Computed values

When a sheet of Hf3S2Se3Te (Cm) (2 layers) is calculated with r²SCAN+D3(BJ), the E$_{vac}$ − E$_{VBM}$ is 5.34 eV.
When RbSrCl2Br(101) surface (P4/mbm, #127) (d_slab = 4.7 Å) is calculated with PBEsol, the E$_{vac}$ − E$_{VBM}$ is 6.79 eV.
We ran r²SCAN+rVV10 on a sheet of BiSbSeTe$_2$ (remark: doubtful) and found that its E$_{vac}$ − E$_{VBM}$ is 5.31 eV.
When the SnNa$_4$Se$_4$ (001) surface (No. 114) (3.6 Å thick film) is calculated with WC, the E$_{vac}$ − E$_{VBM}$ is 5.55 eV.
We ran PBEsol on the wurtzite-derived Mg$_2$SbN$_3$ (100) surface (5.1 Å thick film) and found that its E$_{vac}$ − E$_{VBM}$ is 4.72 eV.
We ran r²SCAN+D3(BJ)-ATM on the BiAlCa$_2$O$_6$ (010) surface (No. 14) (8.4 Å thick film) and found that its E$_{vac}$ − E$_{VBM}$ is 6.06 eV.
When the Sc$_3$GeN (101) surface (No. 127) (3.5 Å thick film) is calculated with HSE06 (remark: doubtful: this k-mesh is coarse for a metal), the E$_{vac}$ − E$_{VBM}$ is 2.90 eV.
We ran PBEsol on the Li$_4$NaNBr$_2$ (11$\bar{2}$0) surface (No. 166) (7.6 Å thick film) and found that its E$_{vac}$ − E$_{VBM}$ is 3.46 eV.
We ran r2SCAN on sulfur substituting for selenium (2-fold site) in a sheet of GaSe$_2$ (site fraction 1/48) and found that its E$_{vac}$ − E$_{VBM}$ is 4.91 eV.
When the (010) surface of Sc2InN3 (Pmmn) (9.1 Å film) is calculated with HSE06, the E$_{vac}$ − E$_{VBM}$ is 4.37 eV.
When the Pb$_2$MgS$_3$ (010) surface (No. 71) (11.5 Å thick film) is calculated with LDA, the E$_{vac}$ − E$_{VBM}$ is 4.53 eV.
We ran LDA on a sheet of tungstenite (tungsten(IV) sulfide) (No. 194) (2L) and found that its E$_{vac}$ − E$_{VBM}$ is 5.22 eV. Experimentally, WS2 (R3m) has an ionisation energy of 5.74 eV (film, 1 layer).